CaO<sub>2</sub>H<sub>2</sub> [C2/c, #15]
functional: hybrid DFT (HSE06)
cell volume per atom: 10 Å³ per atom
experiment: CaO2H2 (P-3m1): volume 10.97 Å³/atom (298 K, diffraction)

AuMg<sub>2</sub>P<sub>2</sub> [R-3m, #166]
functional: DFT (r2SCAN)
cell volume per atom: 21 Å³ per atom

BiRb<sub>3</sub>F<sub>6</sub> [Fm-3m, #225]
functional: DFT (PBE)
cell volume per atom: 24 Å³ per atom

Bi<sub>2</sub>Ba<sub>3</sub>TeO<sub>9</sub> [P-3, #147]
functional: DFT (r2SCAN)
cell volume per atom: 17 Å³ per atom
experiment: Bi2Ba3TeO9 (P-3c1): volume 16.41 Å³/atom (diffraction)

Hf<sub>5</sub>Lu<sub>2</sub>O<sub>13</sub> [C2, #5]
functional: hybrid DFT (HSE06)
cell volume per atom: 12 Å³ per atom

SnCo<sub>2</sub>U<sub>2</sub> [P4/mbm, #127], treated as non-magnetic
functional: DFT (r2SCAN)
cell volume per atom: 18 Å³ per atom

BiCdBaSb [I4/mmm, #139]
functional: DFT (r2SCAN)
cell volume per atom: 34 Å³ per atom

NdSiTe3 [R-3]
functional: DFT (PBE)
cell volume per atom: 38 Å³ per atom

15R-SiC
functional: DFT (PBE)
cell volume per atom: 10 Å³ per atom
experiment: SiC (P3m1): volume 10.34 Å³/atom (diffraction)

Ta2Ni2Os [P4/mmm]
functional: DFT (PBE)
cell volume per atom: 14 Å³ per atom

RbVO2 [I-42d]
functional: r2SCAN+rVV10
cell volume per atom: 16 Å³ per atom

CrCd<sub>4</sub>Te<sub>5</sub> [I-4, #82]
functional: DFT (PBE)
cell volume per atom: 35 Å³ per atom

YbLiSi<sub>2</sub>O<sub>6</sub> [C2/c, #15]
functional: DFT (r2SCAN)
cell volume per atom: 12 Å³ per atom

AlZnMn<sub>4</sub>Y<sub>3</sub> [C2/m, #12]
functional: r2SCAN+rVV10
cell volume per atom: 20 Å³ per atom

MnCu<sub>3</sub>O<sub>6</sub> [P-3m1, #164]
functional: r2SCAN+U
cell volume per atom: 12 Å³ per atom

RbMn2Cl5 [P6/mmm]
functional: r2SCAN+U
cell volume per atom: 38 Å³ per atom

ScCuSrS<sub>3</sub> [Cmcm, #63]
functional: r2SCAN+rVV10
cell volume per atom: 20 Å³ per atom

NbHf<sub>2</sub>YO<sub>8</sub> [P1, #1]
functional: DFT (r2SCAN)
cell volume per atom: 12 Å³ per atom

NiCaSb [Pnma, #62]
functional: DFT (r2SCAN)
cell volume per atom: 21 Å³ per atom

KBO<sub>2</sub> [Cmc2<sub>1</sub>, #36]
functional: hybrid DFT (HSE06)
cell volume per atom: 15 Å³ per atom
experiment: KBO2 (R-3c): volume 14.37 Å³/atom (diffraction)

MgSrF<sub>4</sub> [Cmc2<sub>1</sub>, #36]
functional: r2SCAN0
cell volume per atom: 13 Å³ per atom
experiment: MgSrF4 (P21): volume 13.20 Å³/atom (150 K, diffraction)

Ni<sub>4</sub>Co<sub>4</sub>Fe<sub>4</sub>Y [I4/mmm, #139]
functional: DFT (r2SCAN)
cell volume per atom: 12 Å³ per atom

BiBa<sub>2</sub>Rb<sub>3</sub>I<sub>4</sub> [P6<sub>3</sub>/mmc, #194]
functional: DFT (r2SCAN)
cell volume per atom: 50 Å³ per atom

NiGdP [P6<sub>3</sub>/mmc, #194]
functional: DFT (r2SCAN)
cell volume per atom: 17 Å³ per atom